Calculated properties

With r2SCAN meta-GGA, we obtain for Ba$_{2}$F$_{8}$Sr (C2/m) a Pugh ratio (K/G) of 2.29, a speed of longitudinal sound waves of 4.29 km s⁻¹, a v$_{t}$ of 2.25 km s⁻¹, an average sound speed v$_{avg}$ of 2.52 km s⁻¹, a Θ$_{D}$ of 300 K and a κ$_{L}$,min of 0.78 W/mK.
With r2SCAN meta-GGA, we obtain for AuS$_{2}$SeSn$_{4}$ (P2/m) (remark: metallic, and in good metals electrons carry most of the heat) a Pugh ratio (K/G) of 2.72, a speed of longitudinal sound waves of 3.54 km s⁻¹, a v$_{t}$ of 1.76 km s⁻¹, an average sound speed v$_{avg}$ of 1.97 km s⁻¹, a Θ$_{D}$ of 203 K and a κ$_{L}$,min of 0.47 W/mK.
Calculations on Mn$_{3}$NiP$_{2}$ (Pmc2$_{1}$) with r2SCAN meta-GGA (remark: metallic, and in good metals electrons carry most of the heat) yield a Pugh ratio (K/G) of 1.44, a speed of longitudinal sound waves of 5.51 km s⁻¹, a v$_{t}$ of 3.31 km s⁻¹, an average sound speed v$_{avg}$ of 3.66 km s⁻¹, a Θ$_{D}$ of 468 K and a κ$_{L}$,min of 1.2 W/mK.
With r2SCAN meta-GGA, we obtain for GaLa$_{2}$Si$_{2}$ (C2/m) (remark: metallic, and in good metals electrons carry most of the heat) a Pugh ratio (K/G) of 1.50, a speed of longitudinal sound waves of 4.95 km s⁻¹, a v$_{t}$ of 2.94 km s⁻¹, an average sound speed v$_{avg}$ of 3.26 km s⁻¹, a Θ$_{D}$ of 335 K and a κ$_{L}$,min of 0.72 W/mK.
With r2SCAN+rVV10, we obtain for AlBaS$_{4}$Sb (P2$_{1}$/m) a Pugh ratio (K/G) of 2.05, a speed of longitudinal sound waves of 3.15 km s⁻¹, a v$_{t}$ of 1.71 km s⁻¹, an average sound speed v$_{avg}$ of 1.91 km s⁻¹, a Θ$_{D}$ of 190 K and a κ$_{L}$,min of 0.41 W/mK.
With r2SCAN+rVV10, we obtain for Se$_{2}$Ta (Pm) a Pugh ratio (K/G) of 1.59, a speed of longitudinal sound waves of 3.21 km s⁻¹, a v$_{t}$ of 1.88 km s⁻¹, an average sound speed v$_{avg}$ of 2.08 km s⁻¹, a Θ$_{D}$ of 220 K and a κ$_{L}$,min of 0.49 W/mK. In experiments on Se2Ta (1T, commensurate CDW (star-of-David), triclinic AC stacking, P-1), the Debye temperature is 206 K (single crystal, calorimetric, specific heat).
With r2SCAN+rVV10, we obtain for ordered MgSnAs$_{1.5}$P$_{0.5}$ (C2) a Pugh ratio (K/G) of 2.23, a speed of longitudinal sound waves of 4.65 km s⁻¹, a v$_{t}$ of 2.47 km s⁻¹, an average sound speed v$_{avg}$ of 2.76 km s⁻¹, a Θ$_{D}$ of 275 K and a κ$_{L}$,min of 0.60 W/mK.
Calculations on Bi$_{2}$S$_{6}$V$_{3}$ (P6$_{3}$/mcm) with r2SCAN meta-GGA (remark: metallic, and in good metals electrons carry most of the heat) yield a Pugh ratio (K/G) of 2.11, a speed of longitudinal sound waves of 4.10 km s⁻¹, a v$_{t}$ of 2.21 km s⁻¹, an average sound speed v$_{avg}$ of 2.46 km s⁻¹, a Θ$_{D}$ of 266 K and a κ$_{L}$,min of 0.62 W/mK.
Calculations on BaMnSb$_{2}$ (I4/mmm) with r2SCAN+rVV10 (remark: metallic, and in good metals electrons carry most of the heat) yield a Pugh ratio (K/G) of 1.41, a speed of longitudinal sound waves of 3.72 km s⁻¹, a v$_{t}$ of 2.25 km s⁻¹, an average sound speed v$_{avg}$ of 2.48 km s⁻¹, a Θ$_{D}$ of 237 K and a κ$_{L}$,min of 0.47 W/mK.
Calculations on AgAu$_{2}$Ba$_{6}$Ir (R3) with r2SCAN meta-GGA (remark: metallic, and in good metals electrons carry most of the heat) yield a Pugh ratio (K/G) of 2.27, a speed of longitudinal sound waves of 2.31 km s⁻¹, a v$_{t}$ of 1.22 km s⁻¹, an average sound speed v$_{avg}$ of 1.36 km s⁻¹, a Θ$_{D}$ of 116 K and a κ$_{L}$,min of 0.22 W/mK.
Calculations on PtSbSi (P2$_{1}$/c) with r2SCAN meta-GGA yield a Pugh ratio (K/G) of 1.65, a speed of longitudinal sound waves of 5.01 km s⁻¹, a v$_{t}$ of 2.90 km s⁻¹, an average sound speed v$_{avg}$ of 3.22 km s⁻¹, a Θ$_{D}$ of 355 K and a κ$_{L}$,min of 0.82 W/mK.
With r2SCAN meta-GGA, we obtain for FeSbTe (P2$_{1}$/c) a Pugh ratio (K/G) of 1.14, a speed of longitudinal sound waves of 4.45 km s⁻¹, a v$_{t}$ of 2.83 km s⁻¹, an average sound speed v$_{avg}$ of 3.11 km s⁻¹, a Θ$_{D}$ of 334 K and a κ$_{L}$,min of 0.73 W/mK.
With r2SCAN meta-GGA, we obtain for Ni$_{8}$Pt (I4/mmm) (remark: metallic, and in good metals electrons carry most of the heat) a Pugh ratio (K/G) of 2.16, a speed of longitudinal sound waves of 5.74 km s⁻¹, a v$_{t}$ of 3.07 km s⁻¹, an average sound speed v$_{avg}$ of 3.43 km s⁻¹, a Θ$_{D}$ of 457 K and a κ$_{L}$,min of 1.3 W/mK.
Calculations on BaSrBi2O6 (P21) with r2SCAN meta-GGA yield a Pugh ratio (K/G) of 2.24, a speed of longitudinal sound waves of 4.86 km s⁻¹, a v$_{t}$ of 2.57 km s⁻¹, an average sound speed v$_{avg}$ of 2.88 km s⁻¹, a Θ$_{D}$ of 339 K and a κ$_{L}$,min of 0.87 W/mK.
With r2SCAN+rVV10, we obtain for orthorhombic BiHO6Se2 (No. 36) a Pugh ratio (K/G) of 1.84, a speed of longitudinal sound waves of 2.25 km s⁻¹, a v$_{t}$ of 1.26 km s⁻¹, an average sound speed v$_{avg}$ of 1.41 km s⁻¹, a Θ$_{D}$ of 165 K and a κ$_{L}$,min of 0.41 W/mK.
Calculations on CaCu$_{5}$P$_{2}$ (Immm) with r2SCAN meta-GGA (remark: metallic, and in good metals electrons carry most of the heat) yield a Pugh ratio (K/G) of 2.24, a speed of longitudinal sound waves of 5.44 km s⁻¹, a v$_{t}$ of 2.88 km s⁻¹, an average sound speed v$_{avg}$ of 3.22 km s⁻¹, a Θ$_{D}$ of 395 K and a κ$_{L}$,min of 1.1 W/mK.
With r2SCAN+rVV10, we obtain for SrYAgTe2Se (Cmcm) a Pugh ratio (K/G) of 1.79, a speed of longitudinal sound waves of 3.71 km s⁻¹, a v$_{t}$ of 2.10 km s⁻¹, an average sound speed v$_{avg}$ of 2.33 km s⁻¹, a Θ$_{D}$ of 227 K and a κ$_{L}$,min of 0.47 W/mK.
Calculations on Cu$_{4}$Ni$_{4}$Rh (I4/mmm) with r2SCAN meta-GGA (remark: metallic, and in good metals electrons carry most of the heat) yield a Pugh ratio (K/G) of 2.66, a speed of longitudinal sound waves of 5.43 km s⁻¹, a v$_{t}$ of 2.72 km s⁻¹, an average sound speed v$_{avg}$ of 3.05 km s⁻¹, a Θ$_{D}$ of 404 K and a κ$_{L}$,min of 1.2 W/mK.
With r2SCAN meta-GGA, we obtain for AuGe$_{2}$In$_{3}$Sr$_{3}$ (P$\bar{6}$2m) (remark: metallic, and in good metals electrons carry most of the heat) a Pugh ratio (K/G) of 1.46, a speed of longitudinal sound waves of 3.80 km s⁻¹, a v$_{t}$ of 2.28 km s⁻¹, an average sound speed v$_{avg}$ of 2.52 km s⁻¹, a Θ$_{D}$ of 253 K and a κ$_{L}$,min of 0.53 W/mK.
Calculations on elpasolite Rb2NaErF6 with r2SCAN meta-GGA yield a Pugh ratio (K/G) of 1.76, a speed of longitudinal sound waves of 3.99 km s⁻¹, a v$_{t}$ of 2.27 km s⁻¹, an average sound speed v$_{avg}$ of 2.52 km s⁻¹, a Θ$_{D}$ of 292 K and a κ$_{L}$,min of 0.72 W/mK.
Calculations on YNi2Sn (P63/mmc) with r2SCAN meta-GGA (remark: metallic, and in good metals electrons carry most of the heat) yield a Pugh ratio (K/G) of 1.99, a speed of longitudinal sound waves of 4.85 km s⁻¹, a v$_{t}$ of 2.66 km s⁻¹, an average sound speed v$_{avg}$ of 2.96 km s⁻¹, a Θ$_{D}$ of 339 K and a κ$_{L}$,min of 0.84 W/mK.
With r2SCAN meta-GGA, we obtain for Cu$_{3}$S$_{3}$Y (P$\bar{3}$1m) a Pugh ratio (K/G) of 2.26, a speed of longitudinal sound waves of 5.19 km s⁻¹, a v$_{t}$ of 2.74 km s⁻¹, an average sound speed v$_{avg}$ of 3.06 km s⁻¹, a Θ$_{D}$ of 352 K and a κ$_{L}$,min of 0.88 W/mK.
Calculations on monoclinic Cl$_{6}$K$_{2}$Te with r2SCAN+rVV10 yield a Pugh ratio (K/G) of 2.61, a speed of longitudinal sound waves of 2.85 km s⁻¹, a v$_{t}$ of 1.43 km s⁻¹, an average sound speed v$_{avg}$ of 1.61 km s⁻¹, a Θ$_{D}$ of 157 K and a κ$_{L}$,min of 0.34 W/mK.
With r2SCAN meta-GGA, we obtain for Ba5Ga5As (P-6m2) (remark: metallic, and in good metals electrons carry most of the heat) a Pugh ratio (K/G) of 1.56, a speed of longitudinal sound waves of 3.36 km s⁻¹, a v$_{t}$ of 1.98 km s⁻¹, an average sound speed v$_{avg}$ of 2.19 km s⁻¹, a Θ$_{D}$ of 211 K and a κ$_{L}$,min of 0.42 W/mK.